DFT results

Ge2PtSe3S3 (Cm)
functional: rVV10
cell volume per atom: 21.8 Å^3/atom

SnVAsO₆ (No. 149)
functional: DFT (r2SCAN)
remark: not the ground state
cell volume per atom: 10.4 Å^3/atom

LiHgSeI (No. 160)
functional: DFT (r2SCAN)
cell volume per atom: 30.9 Å^3/atom

Ni2PbO4 (Fd-3m)
functional: PBEsol+U
cell volume per atom: 11.4 Å^3/atom

RbCsZnO2 (I4mm)
functional: DFT (PBEsol)
cell volume per atom: 24.4 Å^3/atom

PdAgO₂ (No. 53)
functional: DFT-LDA
cell volume per atom: 12.9 Å^3/atom

BeZn₄SSe₄ (No. 160)
functional: hybrid DFT (HSE06)
cell volume per atom: 21.3 Å^3/atom

HfIrCu (No. 63)
functional: PET-OMat-S (machine-learned potential)
cell volume per atom: 16.3 Å^3/atom

calcium metagermanate perovskite (No. 62), +0.5% strain applied along the [001] axis
functional: r²SCAN+D3(BJ)
cell volume per atom: 10.3 Å^3/atom
lab value: unstrained CaGeO3 (Pnma): volume = 10.32 Å³/atom (diffraction)

CaMgZn₂In (No. 119)
functional: r²SCAN+D4
cell volume per atom: 21.9 Å^3/atom

K₂SrSnS₄ (No. 121), ε_biax = -1.5% in the (001) plane
functional: r²SCAN+D3(BJ)
cell volume per atom: 25.6 Å^3/atom

RbKAg2Te2 (C2/m)
functional: PBEsol+D3
cell volume per atom: 30.9 Å^3/atom

Li₂GeSSe₂ (No. 36)
functional: DFT (PBEsol)
cell volume per atom: 22.3 Å^3/atom

GeSi4 (C2/m)
functional: N12
cell volume per atom: 19.8 Å^3/atom

Y2Cu3Ga (Cm)
functional: DFT (r2SCAN)
cell volume per atom: 18.2 Å^3/atom

KAgAu₂Se₂ (No. 12)
functional: DFT (r2SCAN)
cell volume per atom: 28.8 Å^3/atom

GeSiO4 (Cmmm)
functional: rVV10
cell volume per atom: 9.0 Å^3/atom

NaAg₂InCl₆ (No. 146)
functional: DFT (PBEsol)
cell volume per atom: 23.7 Å^3/atom

Rb₂HOCl (No. 11)
functional: r²SCAN+D3(BJ)-ATM
cell volume per atom: 23.7 Å^3/atom

ZnN₆ (No. 14)
functional: PET-MAD-S 1.6+D3(BJ) (machine-learned potential)
cell volume per atom: 13.6 Å^3/atom

CuInSnS4 (I-4)
functional: PET-OMAD-S+D3(BJ) (machine-learned potential)
cell volume per atom: 21.7 Å^3/atom

VAg (No. 51)
functional: vdW-DF
cell volume per atom: 16.3 Å^3/atom

GaAl₂As₃ (No. 119)
functional: DFT (r2SCAN)
cell volume per atom: 22.8 Å^3/atom

OsAsSb (No. 31)
functional: vdW-DF-C09
cell volume per atom: 19.5 Å^3/atom

ordered Mg₀.₅Cd₀.₂₅Zn₀.₂₅Se (No. 115)
functional: MACE-MPA-0 (machine-learned potential)
cell volume per atom: 27.0 Å^3/atom

zinc-blende magnesium selenide (No. 216), ε_biax = -1.2% in the (111) plane
functional: DFT (PBEsol)
cell volume per atom: 25.8 Å^3/atom

Ca₃SnSe₄ (No. 123)
functional: DFT (PBEsol)
cell volume per atom: 25.7 Å^3/atom

KTaO2 (P63/mmc)
functional: DFT (r2SCAN)
cell volume per atom: 12.5 Å^3/atom

ordered Cd₀.₂₅Zn₀.₇₅Se (No. 160), ε_biax = +1.2% in the (112̄0) plane
functional: PET-OMAD-S (machine-learned potential)
cell volume per atom: 24.1 Å^3/atom

ordered Ba₀.₂₅Ca₀.₇₅O (No. 221)
functional: r²SCAN+D3(BJ)-ATM
cell volume per atom: 15.9 Å^3/atom

In2Al4P3Sb3 (P3m1), -2% biaxial strain in the (11-20) plane
functional: hybrid DFT (HSE06)
cell volume per atom: 25.7 Å^3/atom

Cd3Zn2Se4Te (Cm), at 6 GPa
functional: hybrid DFT (HSE06)
cell volume per atom: 25.2 Å^3/atom